DFT results

NbW<sub>3</sub>Mo in Fmm2 | MACE-MPA-0 (machine-learned potential) | lowest optical phonon at the zone centre (negative if imaginary) 69.38 cm⁻¹
ZrSn2S2Se4 in Cm, sheet, 2 layers | HSE12s | calculated band gap 1.1 eV
CoFCl in P2<sub>1</sub>/m, two-dimensional crystal, 2-layer-thick film | HSE06 hybrid DFT (remark: doubtful) | hole mass (harmonic mean over directions) 2.822 m_e
cubic BAs in F-43m | DFT (PBEsol) | volume 14 Å³/atom; vs measured: volume 13.63 Å³/atom (diffraction)
hexagonal gallium telluride in P6<sub>3</sub>/mmc, Mg dopant on a Te site, 1 of 16 replaced | HSE06+D3(BJ) (remark: doubtful: it includes the strain energy of another functional's geometry) | substitution energy 2.5 eV
VNiGe(001) in Pnma, 14.0-Å-thick slab | HSE06 hybrid DFT | calculated band gap 0.0 eV
Mg<sub>2</sub>MoPd<sub>9</sub> in P4/mmm, Zn dopant on a Mg site, 1 of 8 replaced | r2SCAN meta-GGA | substitution energy 0.6 eV
VPd<sub>3</sub> in Pm-3m, K dopant on a vanadium site, 1 of 8 replaced | HSE06 hybrid DFT (remark: doubtful: it includes the strain energy of another functional's geometry) | substitution energy 2.5 eV
fergusonite lutetium niobate, Se dopant on an O site (3-fold site), 1 of 16 replaced | HSE06 hybrid DFT | substitution energy 5.5 eV
Fe<sub>5</sub>Si(10-10) in P-3m1, 10.2-Å-thick slab | r2SCAN meta-GGA | density of states within about 0.2 eV of the Fermi level 0.626 states/eV per atom | spin polarisation near the Fermi level -31.87 % | largest spin moment on one atom 2.852 μB
FrPbBi(010) in Imm2, 7.2-Å-thick slab | optPBE-vdW | ionization energy 3.5 eV
NbWRuCo<sub>5</sub> in Pmm2 | r2SCAN meta-GGA | density of states within about 0.4 eV of the Fermi level 0.798 states/eV per atom